DFT results

| crystal | space group | system | functional | result | experimental value |
|---|---|---|---|---|---|
| Sr2AuP | Fm-3m | - | PBEsol+D3(BJ) | computed smallest direct gap 0.863 eV | - |
| CdIn2Te4 | I4/m | - | HSE06 | computed smallest direct gap 1.321 eV | CdIn2Te4 (I-4): smallest direct gap = 1.25 eV (293 K, unpolarized, optical absorption) |
| H2SeSr2 | I4/mmm, #139 | [110], [001] shear strain component = +2.25% | r2SCAN | computed smallest direct gap 2.783 eV | - |
| I4InNaRb2 | P2/m, #10 | ε_biax = -0.75% in the (100) plane | PBE0 | computed smallest direct gap 4.256 eV | - |
| CuKO | I4/mmm, #139 | ε_biax = +3% in the (001) plane | PBEsol | computed smallest direct gap 1.192 eV | - |
| AgCa2IO6 | R3, #146 | uniaxial [1-100] strain of +4.5% | PBEsol | computed smallest direct gap 1.339 eV | - |
| ordered AgTe0.25S1.75 | P1, #1 | ε_biax = +3.6% in the (001) plane, all other strains zero | r2SCAN+SOC | computed smallest direct gap 1.691 eV | - |
| Ba2CaB2Te2Se4 | P-1 | - | DD-RSH-CAM | computed smallest direct gap 2.757 eV | - |
| 2H-gallium monophosphide | - | ε_biax = +0.75% in the (10-10) plane | HSE06 | computed smallest direct gap 2.165 eV | GaP (P63mc): band gap = 2.19 eV (nanostructure, film, 10 K, photoluminescence excitation) |
| ordered Mg0.25Zn0.75S | P-43m, #215 | - | M06-HF | computed smallest direct gap 8.440 eV | Mg0.25Zn0.75S (alloy, P63mc): band gap = 3.95 eV (film, 300 K, optical transmission) |
| ordered TlGaSe1.5Te0.5 | R3m, #160 | ε_biax = +2.4% in the (0001) plane, all other strains zero | HSE06+D3(BJ) | computed smallest direct gap 0.358 eV; energy relative to the unstrained cell 9.393 meV/atom; mean in-plane stress, positive in tension 2.140 GPa | - |
| MgZnSSe | Pmm2 | - | LAK | computed smallest direct gap 3.005 eV | - |
| BSe | R-3m | on the lattice of BS | HSE06+D3(BJ) | computed smallest direct gap 4.439 eV | - |
| AgBr (silver monobromide) | P42/mnm, #136 | - | r2SCAN | computed smallest direct gap 1.624 eV | AgBr (phase not stated): smallest direct gap = 4.44 eV (4.2 K, exciton peak plus binding energy, optical absorption) |
| LiLu2NbO6 | R3, #146 | - | HSE06 | computed smallest direct gap 5.517 eV | - |
| ordered Sc0.75Al0.25N | I4/mmm, #139 | ε_biax = -1% in the (001) plane | HSE06 | computed smallest direct gap 1.400 eV; energy relative to the unstrained cell 3.172 meV/atom; mean in-plane stress, positive in tension -4.662 GPa | - |
| PtS2Se2Sn | P-3m1, #164 | ε_biax = -1% in the (0001) plane | HSE06+D3(BJ) | computed smallest direct gap 1.882 eV; energy relative to the unstrained cell 2.285 meV/atom; mean in-plane stress, positive in tension -1.742 GPa | - |
| CuSScSe | P3m1, #156 | - | r2SCAN | computed smallest direct gap 1.475 eV | - |
| B3InN4 | Cm, #8 | ε_biax = +0.5% in the (001) plane | evGW@r2SCAN | computed smallest direct gap 1.990 eV | - |
| orthorhombic lanthanum orthotantalate | - | ε_biax = +1.5% in the (100) plane | r2SCAN+SOC | computed smallest direct gap 4.120 eV | - |
| BaO2 (barium dioxide) | Cmcm, #63 | uniaxial [010] strain of -1.2% | B3LYP | computed smallest direct gap 4.669 eV | - |
| KLi2PS4 | I-42m, #121 | - | r2SCAN | computed smallest direct gap 2.814 eV | - |
| LiMg2Se4Tl | Cm, #8 | - | LDA+SOC | computed smallest direct gap 0.368 eV | - |
| bixbyite gallium sesquioxide | - | under 6 GPa | HSE06 | computed smallest direct gap 4.695 eV | Ga2O3 (β, C2/m) at ambient pressure: smallest direct gap = 4.9 eV (ARPES) |